Computed values

Formula	Symmetry	Method	Remark	E<sub>f</sub> [eV per atom]	measured
TaRuIrCo	Pmmm, #47	PET-OMat-S (machine-learned potential)	-	-0.38	-
YNi<sub>2</sub>In<sub>4</sub>	I4/mmm, #139	PBEsol	-	-0.09	-
RbZnSbCl6	P312	AM05	-	-1.17	-
Zr3CoNi2Si3	P-62m	r2SCAN	-	-0.79	-
PtAu<sub>2</sub>Cu<sub>4</sub>	I4/mmm, #139	rVV10	-	0.00	-
ZrCu<sub>2</sub>Sn	P6<sub>3</sub>/mmc, #194	WC	doubtful: it includes the strain energy of another functional's geometry	-0.34	-
PoAlGaS4	I-4	PBEsol	-	-0.65	-
CaHfN2	P4/nmm	PET-MAD-S 1.6 (machine-learned potential)	-	-1.64	-
ordered LiBaP<sub>0.5</sub>As<sub>0.5</sub>	P-6m2, #187	r2SCAN	-	-1.15	-
ZrTiZn	I4mm	MS-B86bl	-	-0.17	-
ordered Ba<sub>1.5</sub>Sr<sub>0.5</sub>GeTe<sub>4</sub>	Pm, #6	PBEsol	-	-1.00	-
B2 LuZn	-	r2SCAN	-	-0.39	-
BaZrO<sub>3</sub>	R-3c, #167	MACE-MPA-0+D3(BJ) (machine-learned potential)	-	-3.47	BaZrO3 (Pm-3m): formation enthalpy -1780 kJ/mol (298 K, Barin's thermochemical tables)
YNiO<sub>3</sub>	R-3c, #167	HSE06	doubtful: it includes the strain energy of another functional's geometry	-2.22	-
ordered W<sub>0.5</sub>Mo<sub>0.5</sub>S<sub>2</sub>	R3m, #160	r2SCAN	doubtful: it includes the strain energy of another functional's geometry	-0.94	-
SnSi<sub>4</sub>Ge<sub>2</sub>C	Cm, #8	PBEsol	-	0.23	-